Calculated properties

GGA-PBEsol gives ZrTe2 (space group P21/m, #11) a near-Fermi-level density of states (DOS, window half-width ≈ 0.2 eV) of 0.157 states/eV per atom.
vdW-DF-C09 predicts that ordered Sr0.5Ca0.5O (space group R-3m, #166) has a θ_D^el of 545.7 K.
MACE-MPA-0 (machine-learned potential) predicts that In4AsP2Te (space group Cmmm) (remark: without LO-TO splitting) has a highest optical phonon frequency at Γ of 190 cm-1.
r²SCAN gives Hf2ZrIr6Pt3 (space group C2/m, #12) (-1.5% (001) biaxial strain) (remark: without LO-TO splitting) a highest optical phonon frequency at Γ of 229 cm-1.
CHGNet 0.3.0 (machine-learned potential) gives SrPt5 (space group P6/mmm) (-1.2% biaxial strain in the (10-10) plane) an elastic strain energy of 3.517 meV atom⁻¹ and an average of the two in-plane principal stresses (tension taken as positive) of -2.419 GPa.
PBEsol+D3(BJ) gives Sb3GaS3Se3 (space group R3, #146) a cell volume per atom of 24.2 Å³/atom.
optB88-vdW predicts that Fe2P-type CoNiP has a near-Fermi-level density of states (DOS, window half-width ≈ 0.2 eV) of 0.641 states/eV per atom.
r²SCAN gives Ti5Mn3Ge4 (space group C2/m) (remark: doubtful) a cell volume per atom of 15.2 Å³/atom.
HSE predicts that Ta3Mn (space group Cmmm, #65) (keeping the W3Mn lattice) has a near-Fermi-level density of states (DOS, window half-width ≈ 0.2 eV) of 0.625 states/eV per atom and an average Fermi velocity of 6.042 10⁵ m/s.
GGA-PBEsol predicts that SrCaPt2Ge6 (space group Amm2, #38) (remark: without LO-TO splitting) has a highest optical phonon frequency at Γ of 252 cm-1.
r²SCAN gives MgTi2C (space group R3m, #160) a ΔE_f of -0.57 eV per atom.
GGA-PBEsol gives ordered AlP0.4As0.6 (space group C2, #5) a m_h* (harmonic average over directions) of 0.281 m_e, an arithmetic mean of the Voigt and Reuss shear moduli of 41.93 GPa, an isotropic Young's modulus in the Voigt–Reuss–Hill (VRH) scheme of 106.7 GPa, a ν_H of 0.272 and an empirical-model Hv of 6.331 GPa.
HSE gives AgCd2InSe4 (space group Cm, #8) a cell volume per atom of 28.7 Å³/atom.
GGA-PBEsol gives ReFeB2 (space group Amm2, #38) a ΔE_f of -0.31 eV per atom.
SevenNet-l3i5 (machine-learned potential) gives hexagonal Pd2Ge (space group P-62m, #189) (+3% (0001) biaxial strain) a lowest q = 0 optical phonon frequency ν_opt (minus sign if imaginary) of 36.47 cm-1.
GGA-PBEsol gives Co2Ga2Ge (space group P-3m1, #164) a near-Fermi-level density of states (DOS, window half-width ≈ 0.2 eV) of 0.652 states/eV per atom, an arithmetic mean of the Voigt and Reuss shear moduli of 79.83 GPa, an isotropic Young's modulus in the Voigt–Reuss–Hill (VRH) scheme of 206.0 GPa, a c11 of 269.2 GPa, a c12 of 122.9 GPa and a c13 of 95.57 GPa.
GGA-PBEsol gives Rb2TeBr3Cl3 (space group Cm, #8) (remark: doubtful) an average electron effective mass of 0.51 m_e.
GGA-PBEsol predicts that Ta3VSn4 (space group Amm2, #38) has a longitudinal wave velocity of the polycrystalline aggregate of 3.986 km/s, a transverse wave speed c_T in a polycrystalline solid of 2.018 km/s and a θ_D^el of 243.0 K.
MACE-MPA-0+D3(BJ) (machine-learned potential) predicts that InGaAsSb (space group Pmm2, #25) (-4.5% [100] uniaxial strain, lateral dimensions fixed) has a lowest q = 0 optical phonon frequency ν_opt (minus sign if imaginary) of 28.39 cm-1.
r²SCAN predicts that PtAl (space group P4/nmm, #129) has a resistivity ρ at 300 K of 7.0 μΩ cm. Experiment gives PtAl (cubic chiral B20 (FeSi type), P213) a resistivity of 51 μΩ cm (single crystal, 300 K, electrical transport).
HSE gives t-LaVO4 (+3% [001] uniaxial strain) a calculated electronic band gap of 4.42 eV. Experimentally, LaVO4 (P21/c) has an optical gap of 3.4 eV (roughly, from a Tauc plot that assumes an indirect gap, at room temperature, by diffuse reflectance, on a polycrystal).
GGA-PBEsol predicts that KNaZn2P2 (space group P4mm, #99) has a bulk modulus B_0 of 33 GPa.
r²SCAN gives CaWO4 (space group I41/a, #88) (+0.75% (001) biaxial strain) a cell volume per atom of 13.1 Å³/atom. Experimentally, unstrained CaWO4 (I41/a) has a volume of 13.03 Å³/atom (diffraction).
HISS predicts that Sc4Au3Tl (space group R-3m, #166) (at 3 gigapascals) has a cell volume per atom of 19.8 Å³/atom.
GGA-PBEsol gives RhPdZnAl (space group P4mm) a near-Fermi-level density of states (DOS, window half-width ≈ 0.2 eV) of 0.304 states/eV per atom, an average Fermi velocity of 5.949 10⁵ m/s, an arithmetic mean of the Voigt and Reuss shear moduli of 66.98 GPa, an isotropic Young's modulus in the Voigt–Reuss–Hill (VRH) scheme of 179.5 GPa, a c11 of 233.3 GPa and a c12 of 170.1 GPa.
r2SCAN+rVV10 predicts that ordered Ti3Te0.5Se1.5 (space group Amm2, #38) has a cell volume per atom of 19.6 Å³/atom.
PET-OMat-S (machine-learned potential) gives TaRuAl (space group Imma) a ΔE_f of -0.35 eV per atom.
DFT-LDA predicts that NiSn (space group P63/mmc, #194) (+0.75% [0001] uniaxial strain) has a near-Fermi-level density of states (DOS, window half-width ≈ 0.2 eV) of 0.505 states/eV per atom, an average Fermi velocity of 7.167 10⁵ m/s, an elastic strain energy of 0.358 meV atom⁻¹ and a uniaxial normal stress (compression negative) of 1.056 GPa.
r²SCAN gives anti-CdI2-type Ti2O (space group P-3m1, #164) (strained +1.5% in shear between [11-20] and [1-100]) a near-Fermi-level density of states (DOS, window half-width ≈ 0.2 eV) of 0.325 states/eV per atom, an average Fermi velocity of 4.214 10⁵ m/s, an elastic strain energy of 1.132 meV atom⁻¹ and a tangential stress of 1.989 GPa.
GGA-PBEsol gives RhPtSi (space group F-43m, #216) a bulk modulus B_0 of 236 GPa.
r²SCAN predicts that LiTlZrF6 (space group P312, #149) (+3% (0001) biaxial strain) has an ε_⊥ (normal to the (0001) plane) of -3.284 %.
MACE-MPA-0 (machine-learned potential) predicts that Tl2O6BrCl (space group R3m, #160) (remark: doubtful: it relaxed to a cell whose proportions differ from the given one's by over 8%) has an arithmetic mean of the Voigt and Reuss shear moduli of 7.17 GPa, an isotropic Young's modulus in the Voigt–Reuss–Hill (VRH) scheme of 18.94 GPa, a c11 of 41.31 GPa, a c12 of 21.06 GPa, a c13 of 13.37 GPa and a c33 of 14.09 GPa.